DFT results

InTiZrC in P6̄m2 by PET-OMat-S (machine-learned potential) => elastic constant C44 65.20 GPa, Poisson's ratio (Hill average) 0.224, longitudinal speed of sound in a polycrystal 5.716 km/s, transverse speed of sound in a polycrystal 3.409 km/s, elastic Debye temperature 437.6 K
Mn₂RbKO₃ in R3̄m by CHGNet 0.3.0 (machine-learned potential) (remark: not the ground state) => elastic constant C44 4.60 GPa, Poisson's ratio (Hill average) 0.274, longitudinal speed of sound in a polycrystal 2.945 km/s, transverse speed of sound in a polycrystal 1.643 km/s, elastic Debye temperature 181.9 K
In₈Cu₅Au₃ in P3̄m1 by SevenNet-0 (machine-learned potential) => elastic constant C44 19.57 GPa, Poisson's ratio (Hill average) 0.400, longitudinal speed of sound in a polycrystal 3.091 km/s, transverse speed of sound in a polycrystal 1.261 km/s, elastic Debye temperature 155.0 K
Nb₅HfN₆ in P6̄m2 by PET-MAD-S 1.6 (machine-learned potential) => elastic constant C44 170.5 GPa
AlIn₂P₃ in P3m1 by PET-OMat-S (machine-learned potential) => elastic constant C44 31.44 GPa, Poisson's ratio (Hill average) 0.272, Vickers hardness (empirical estimate) 5.329 GPa, longitudinal speed of sound in a polycrystal 5.334 km/s, transverse speed of sound in a polycrystal 2.987 km/s, elastic Debye temperature 341.0 K
Pb₃S₂Se in P3̄m1 by SevenNet-0 (machine-learned potential) => elastic constant C44 34.01 GPa, Poisson's ratio (Hill average) 0.300, longitudinal speed of sound in a polycrystal 3.168 km/s, transverse speed of sound in a polycrystal 1.694 km/s, elastic Debye temperature 185.3 K
FeCoNi in I4mm by MEAM (force field) => elastic constant C44 84.79 GPa, Poisson's ratio (Hill average) 0.338, longitudinal speed of sound in a polycrystal 5.821 km/s, transverse speed of sound in a polycrystal 2.880 km/s, elastic Debye temperature 428.4 K [observed: FeCoNi (Fm-3m): Poisson's ratio 0.35 (polycrystal)]
CdZnTe2 in P3m1 by Stillinger-Weber (force field) => elastic constant C44 16.80 GPa
B2 AgY by PBEsol => elastic constant C44 38.44 GPa, Poisson's ratio (Hill average) 0.310, longitudinal speed of sound in a polycrystal 4.084 km/s, transverse speed of sound in a polycrystal 2.141 km/s, elastic Debye temperature 250.7 K [observed: C44 37.2 GPa (300 K, experiment quoted from Morris et al. 2004)]
L12 CdPt₃ by PBE => elastic constant C44 69.97 GPa, Poisson's ratio (Hill average) 0.376, longitudinal speed of sound in a polycrystal 3.822 km/s, transverse speed of sound in a polycrystal 1.704 km/s, elastic Debye temperature 225.3 K
InZnScO₄ in R3m by SevenNet-l3i5+D3(BJ) (machine-learned potential) => elastic constant C44 48.17 GPa
PbCu₆Sb in P4/mmm by MACE-MPA-0 (machine-learned potential) => elastic constant C44 20.94 GPa